Computed values

Ba2CrOsO6 (R-3m) was studied in r2SCAN, where its formation energy from the elements equals -2.4 eV per atom. Ba2NiTaO6 (R3m) was studied in r2SCAN, where its crystal density equals 7.34 g/cm³, its energy above the lowest-energy combination of other phases equals 30 meV atom⁻¹ and its cohesive energy of the solid equals 6.12 eV per atom. Within r2SCAN, SrNbF₆ (No. 225) (remark: the magnetic order is undecided) is found to have a largest site-resolved magnetic moment of 0.48 μB, a spontaneous magnetization of 0.00 T and an energy gain of the FM state over the most stable alternative spin configuration of -1 meV per magnetic atom. RhSbO₄ (No. 109) was studied in r2SCAN, where its V/N equals 11 Å³/atom. Cs₃Rh₄P₄ (No. 99) was studied in r2SCAN+rVV10, where its V/N equals 34 Å³/atom. Y₂AlGe₂ (No. 71) was studied in LDA, where its V/N equals 20 Å³/atom. K₃V₇O₁₆ (No. 8) was studied in r2SCAN+U, where its largest site-resolved magnetic moment equals 1.31 μB, its spontaneous magnetization equals 0.14 T and its energy gain of the FM state over the most stable alternative spin configuration equals 2 meV per magnetic atom. Er₇Ir₂Po₂ (No. 44) was studied in r2SCAN, where its magnitude of ΔV per incorporated F atom equals 3.3 Å^3. TlMoCl₄ (No. 63) was studied in r2SCAN+U+rVV10, where its largest site-resolved magnetic moment equals 2.09 μB, its spontaneous magnetization equals 0.00 T and its energy gain of the FM state over the most stable alternative spin configuration equals -34 meV per magnetic atom. NaBiS2 (R-3m) (no spin) was studied in PBE, where its crystal density equals 5.02 g/cm³ and its cohesive energy of the solid equals 3.19 eV per atom. Within r2SCAN, alpha-diplatinum silicide is found to have a formation energy from the elements of -0.8 eV per atom. When it is measured, the formation enthalpy is -190 kJ/mol (298.15 K, calorimetry). BaCa4S5 (C2/m) (site: Ba) was studied in a calculation of Ce³⁺'s light (PBEsol ΔSCF and a learned potential's force constants), where its Ce³⁺ emission bandwidth at room temperature (each of the two bands) equals 204 meV. Within PBE, La₂Ge₂Te (No. 139) is found to have a V/N of 28 Å³/atom. Within r2SCAN+U, KNi₄O₈ (No. 10) is found to have a crystal density of 3.78 g/cm³, an energy above the lowest-energy combination of other phases of 28 meV atom⁻¹ and a N(EF) of 0.06 per eV per atom. Within r2SCAN+D4, COSCl2 (P21/c) is found to have a V/N of 22 Å³/atom. When COSCl2 (P21/c) is measured, the volume is 22.16 Å³/atom (130 K, diffraction). Within r2SCAN, Ti₃ZnGa₄Al₂ (No. 65) is found to have a magnetic moment per atom of 0.0 μB/atom.